alpha-GeTe, [0001], [1$\bar{1}$00] shear strain component = +2.25% by HSE06 → computed energy gap 0.7 eV [expt.: unstrained GeTe (distorted rock salt, R3m): band gap 0.6 eV]